Within DFT-r2SCAN, tetragonal TlCuTe<sub>2</sub> (space group #122) (biaxial ε<sub>∥</sub> = -1.5%, (001) plane) is found to have a unit-cell edge length a of 6.212 angstrom, a c-axis lattice parameter of 12.88 angstrom, a crystal density of 6.988 g/cc, a mean nearest-neighbour (NN) spacing of 2.651 angstrom, a shortest center-to-vertex distance in the Te coordination polyhedron of 2.568 angstrom and a first-shell Te bond distance (max.) of 2.568 angstrom.
Within rVV10, SnPb3F4Br4 (space group Cm) is found to have a unit-cell edge length a of 12.24 angstrom, a length of lattice vector b of 9.013 angstrom, a c-axis lattice parameter of 6.606 angstrom, a crystal density of 5.849 g/cc, a mean nearest-neighbour (NN) spacing of 2.587 angstrom and a lattice parameter β (conventional cell) of 117.7 deg.
Within DFT-r2SCAN, hexagonal ZnMgO<sub>2</sub> (space group #187) (8 GPa) is found to have a unit-cell edge length a of 3.418 angstrom, a c-axis lattice parameter of 4.204 angstrom, a crystal density of 4.752 g/cc, a mean nearest-neighbour (NN) spacing of 1.973 angstrom, a shortest center-to-vertex distance in the O coordination polyhedron of 1.973 angstrom and a first-shell O bond distance (max.) of 2.102 angstrom.
2H-NbS<sub>2</sub> (space group #194) (biaxial ε<sub>∥</sub> = +1.2%, (0001) plane) was studied in r2SCAN+D3(BJ), where its unit-cell edge length a equals 3.373 angstrom, its c-axis lattice parameter equals 11.88 angstrom, its crystal density equals 4.455 g/cc, its mean nearest-neighbour (NN) spacing equals 2.482 angstrom, its shortest center-to-vertex distance in the Nb coordination polyhedron equals 2.482 angstrom and its first-shell Nb bond distance (max.) equals 2.482 angstrom. Measurements on unstrained NbS2 (2H, P63/mmc) find a = 3.31, c = 11.89 Å. Measurements on unstrained NbS2 (hexagonal, P63/mmc) find a density of 4.41 g/cm³.
Within DFT-HSE06, monoclinic InAlY<sub>2</sub>O<sub>6</sub> (space group #8) (biaxial ε<sub>∥</sub> = -3%, (100) plane) is found to have a unit-cell edge length a of 6.266 angstrom, a length of lattice vector b of 10.23 angstrom, a c-axis lattice parameter of 11.53 angstrom, a crystal density of 5.604 g/cc, a mean nearest-neighbour (NN) spacing of 1.969 angstrom and a shortest center-to-vertex distance in the O coordination polyhedron of 1.809 angstrom.
MnRh2Al3 (space group P4/mmm) (+1.5% biaxial strain in the (001) plane) was studied in DFT-r2SCAN, where its unit-cell edge length a equals 2.968 angstrom, its c-axis lattice parameter equals 9.211 angstrom, its crystal density equals 6.994 g/cc, its mean nearest-neighbour (NN) spacing equals 2.591 angstrom, its shortest center-to-vertex distance in the Mn coordination polyhedron equals 2.636 angstrom and its first-shell Mn bond distance (max.) equals 2.636 angstrom.
Within DFT-HSE06, monoclinic SnPb<sub>2</sub>MgSe<sub>4</sub> (space group #12) (3 GPa) is found to have a unit-cell edge length a of 13.84 angstrom, a length of lattice vector b of 4.135 angstrom, a c-axis lattice parameter of 7.207 angstrom, a crystal density of 7.149 g/cc and a mean nearest-neighbour (NN) spacing of 2.834 angstrom.
Within r2SCAN+D3(BJ), trigonal Sn<sub>2</sub>ZrS<sub>2</sub>Se<sub>4</sub> (space group #156) (+1.2% strain applied along the [0001] axis) is found to have a unit-cell edge length a of 3.763 angstrom, a c-axis lattice parameter of 18.54 angstrom, a crystal density of 5.175 g/cc, a mean nearest-neighbour (NN) spacing of 2.647 angstrom, a shortest center-to-vertex distance in the S coordination polyhedron of 2.570 angstrom and a first-shell S bond distance (max.) of 2.605 angstrom.
Ta2Nb2CN (space group P3m1) was studied in DFT-r2SCAN, where its unit-cell edge length a equals 3.117 angstrom, its c-axis lattice parameter equals 9.793 angstrom, its crystal density equals 11.57 g/cc, its mean nearest-neighbour (NN) spacing equals 2.179 angstrom, its shortest center-to-vertex distance in the Ta coordination polyhedron equals 2.162 angstrom and its first-shell Ta bond distance (max.) equals 2.184 angstrom.
Within DFT-HSE06, tetragonal TiZr<sub>2</sub>HfO<sub>8</sub> (space group #121) is found to have a unit-cell edge length a of 5.021 angstrom, a c-axis lattice parameter of 10.41 angstrom, a crystal density of 6.791 g/cc, a mean nearest-neighbour (NN) spacing of 1.972 angstrom, a shortest center-to-vertex distance in the Hf coordination polyhedron of 2.187 angstrom and a first-shell Hf bond distance (max.) of 2.195 angstrom.
L1₂-ordered AgPt<sub>3</sub> was studied in DFT-r2SCAN, where its unit-cell edge length a equals 3.969 angstrom, its crystal density equals 18.41 g/cc, its mean nearest-neighbour (NN) spacing equals 2.806 angstrom, its shortest center-to-vertex distance in the Ag coordination polyhedron equals 2.806 angstrom and its first-shell Ag bond distance (max.) equals 2.806 angstrom. In experiments on it, a = 3.9 Å (AuCu3 I type (L1_2)).
Within DFT-r2SCAN, hexagonal Co<sub>3</sub>YB<sub>2</sub> (space group #191) (20 GPa) is found to have a unit-cell edge length a of 4.881 angstrom, a c-axis lattice parameter of 2.871 angstrom, a crystal density of 8.054 g/cc, a mean nearest-neighbour (NN) spacing of 2.146 angstrom, a shortest center-to-vertex distance in the Co coordination polyhedron of 2.011 angstrom and a first-shell Co bond distance (max.) of 2.011 angstrom. In the lab, Co3YB2 (P6/mmm) at ambient pressure shows a = 5.02, c = 3.027 Å (polycrystal, X-ray diffraction).
Within DFT-r2SCAN, monoclinic AgCu<sub>3</sub>Ba<sub>2</sub>O<sub>4</sub> (space group #12) (+2% strain applied along the [010] axis) is found to have a unit-cell edge length a of 11.50 angstrom, a length of lattice vector b of 5.788 angstrom, a c-axis lattice parameter of 5.853 angstrom, a crystal density of 6.157 g/cc, a mean nearest-neighbour (NN) spacing of 1.992 angstrom and a shortest center-to-vertex distance in the Ag coordination polyhedron of 2.087 angstrom.
tetragonal NiNb<sub>2</sub> (space group #140) was studied in DFT-r2SCAN, where its unit-cell edge length a equals 6.204 angstrom, its c-axis lattice parameter equals 4.857 angstrom, its crystal density equals 8.689 g/cc, its mean nearest-neighbour (NN) spacing equals 2.565 angstrom, its shortest center-to-vertex distance in the Ni coordination polyhedron equals 2.428 angstrom and its first-shell Ni bond distance (max.) equals 2.633 angstrom.
Within DFT-r2SCAN, monoclinic Mo<sub>5</sub>NbTi<sub>2</sub> (space group #12) is found to have a unit-cell edge length a of 6.334 angstrom, a length of lattice vector b of 8.805 angstrom, a c-axis lattice parameter of 5.502 angstrom, a crystal density of 8.710 g/cc, a mean nearest-neighbour (NN) spacing of 2.712 angstrom and a lattice parameter β (conventional cell) of 123.9 deg.
orthorhombic ZnCaSrAs<sub>2</sub> (space group #36) was studied in DFT-HSE06, where its unit-cell edge length a equals 4.285 angstrom, its length of lattice vector b equals 16.67 angstrom, its c-axis lattice parameter equals 7.088 angstrom, its crystal density equals 4.500 g/cc, its mean nearest-neighbour (NN) spacing equals 2.755 angstrom and its shortest center-to-vertex distance in the As coordination polyhedron equals 2.543 angstrom.
Within DFT-r2SCAN, monoclinic In<sub>3</sub>MgBa<sub>2</sub> (space group #8) is found to have a unit-cell edge length a of 12.29 angstrom, a length of lattice vector b of 5.234 angstrom, a c-axis lattice parameter of 8.632 angstrom, a crystal density of 5.384 g/cc, a mean nearest-neighbour (NN) spacing of 3.210 angstrom and a lattice parameter β (conventional cell) of 134.4 deg.
trigonal Ga<sub>2</sub>SeS (space group #156) (+0.5% strain applied along the [1-100] axis) was studied in r2SCAN+D3(BJ), where its unit-cell edge length a equals 3.681 angstrom, its c-axis lattice parameter equals 15.77 angstrom, its crystal density equals 4.511 g/cc, its mean nearest-neighbour (NN) spacing equals 2.393 angstrom, its shortest center-to-vertex distance in the Ga coordination polyhedron equals 2.354 angstrom and its first-shell Ga bond distance (max.) equals 2.435 angstrom.
trigonal MoW<sub>3</sub>Se<sub>2</sub>Te<sub>6</sub> (space group #156) (+1.2% strain applied along the [1-100] axis) was studied in r2SCAN+rVV10, where its unit-cell edge length a equals 3.503 angstrom, its c-axis lattice parameter equals 27.86 angstrom, its crystal density equals 8.872 g/cc, its mean nearest-neighbour (NN) spacing equals 2.676 angstrom, its shortest center-to-vertex distance in the W coordination polyhedron equals 2.571 angstrom and its first-shell W bond distance (max.) equals 2.720 angstrom.
Within DFT-HSE06, rhombohedral Ga<sub>4</sub>InPAs<sub>4</sub> (space group #160) is found to have a unit-cell edge length a of 4.044 angstrom, a c-axis lattice parameter of 49.74 angstrom, a crystal density of 5.122 g/cc, a mean nearest-neighbour (NN) spacing of 2.450 angstrom, a shortest center-to-vertex distance in the In coordination polyhedron of 2.558 angstrom and a first-shell In bond distance (max.) of 2.633 angstrom.
Within r2SCAN+D3(BJ), trigonal SnZrHfSe<sub>6</sub> (space group #149) is found to have a unit-cell edge length a of 6.576 angstrom, a c-axis lattice parameter of 6.257 angstrom, a crystal density of 6.111 g/cc, a mean nearest-neighbour (NN) spacing of 2.683 angstrom, a shortest center-to-vertex distance in the Zr coordination polyhedron of 2.701 angstrom and a first-shell Zr bond distance (max.) of 2.701 angstrom.
Within DFT-r2SCAN, tetragonal Nb<sub>2</sub>Ti<sub>2</sub>CN<sub>3</sub> (space group #99) is found to have a unit-cell edge length a of 3.080 angstrom, a c-axis lattice parameter of 8.685 angstrom, a crystal density of 6.762 g/cc and a mean nearest-neighbour (NN) spacing of 2.125 angstrom.
orthorhombic Al<sub>4</sub>CO<sub>4</sub> (space group #36) was studied in DFT-HSE06, where its unit-cell edge length a equals 5.733 angstrom, its length of lattice vector b equals 8.552 angstrom, its c-axis lattice parameter equals 9.097 angstrom, its crystal density equals 2.739 g/cc, its mean nearest-neighbour (NN) spacing equals 1.799 angstrom and its shortest center-to-vertex distance in the C coordination polyhedron equals 1.899 angstrom. Experimentally, it has a = 5.76, b = 8.537, c = 9.121 Å (diffraction, on the paper's own axes).
L21 SnCo<sub>2</sub>Mn was studied in DFT-r2SCAN, where its unit-cell edge length a equals 5.952 angstrom, its crystal density equals 9.185 g/cc and its mean nearest-neighbour (NN) spacing equals 2.577 angstrom. Experiment gives SnCo2Mn (Fm-3m) a = 6 Å (L21, 298 K).